Calculated properties

## TiSiO4(0 1 0) (Cmmm, No. 65), 9.5 Å thin film
DFT (PBE) results
valence band maximum below the vacuum level: 7.36 eV

## YInN2 (P4/mmm), (110) surface, 9.5 Å film
DFT (PBEsol) results
remark: doubtful
mean density of states in a window of roughly ±0.2 eV centred on EF: 0.053 states/eV per atom

## SnZnSSe (R3m, No. 160), two-dimensional crystal, 2-layer
DFT-LDA results
computed electronic band gap: 1.20 eV

## TaNbC2 (R-3m), neutral Ta vacancy, 28-atom cell, from the pure elements
MACE-MPA-0 (machine-learned potential) results
ΔEf: 4.27 eV

## TaNb3P4 (C2), Pb substituting for P (site 3 of 3), 1 in 16
DFT (r2SCAN) results
a-axis length: 4.766 Å
lattice parameter b: 11.46 Å
lattice parameter c: 4.767 Å
mean distance between the dopant and its 6 nearest neighbours: 2.717 Å
relative change in volume per atom: 2.490 %

## CoCuSi2 (Pmc21, No. 26)
DFT (PBEsol) results
K0: 168 GPa

## Al6PAs3Sb2 (Cm), neutral As vacancy (site 3 of 3), 36-atom cell, from the pure elements
DFT (PBE) results
ΔEf: 3.97 eV

## orthorhombic MgGeN2(1 0 0), 13.9 Å thin film
DFT (PBE) results
electron affinity (EA): 3.51 eV

## VWGe2Si2 (Cmmm)
DFT (PBE) results
mean atomic volume: 14.2 Å³/atom

## 3C-SiC
Tersoff (force field) results
mean atomic volume: 10.4 Å³/atom
experimental value: volume 10.35 Å³/atom (diffraction)

## LiAgF2 (Pmn21), (100) surface, 7.8 Å film
PET-MAD-S 1.6 (machine-learned potential) results
surface energy: 0.44 J m⁻²

## ε-ZrH2 (I4/mmm, No. 139)
DFT-LDA results
mean density of states in a window of roughly ±0.4 eV centred on EF: 0.249 states/eV per atom

## WMo3N4 (P-3m1, No. 164), Ta replacing W (TaW), 1 in every 4 substituted
DFT (PBE) results
a-axis length: 2.863 Å
lattice parameter c: 11.48 Å
mean distance between the dopant and its 6 nearest neighbours: 2.231 Å
relative change in volume per atom: 0.387 %

## Ta2O5 (Pmmn, No. 59)
MACE-MPA-0 (machine-learned potential) results
remark: doubtful
mean atomic volume: 14.2 Å³/atom
experimental value: Ta2O5 (Pmmm): volume 12.73 Å³/atom (diffraction)

## InN (F-43m), (110) surface, 5.4 Å film
MACE-MPA-0 (machine-learned potential) results
surface energy: 1.35 J m⁻²

## Bi3SbS2Te2Se2 (Cm)
PET-OMAD-S (machine-learned potential) results
remark: doubtful: it includes the strain energy of another functional's geometry
mixing energy relative to Bi3SbS2Te4 and Bi3SbS2Se4 in the Cm structure: -13.59 meV atom⁻¹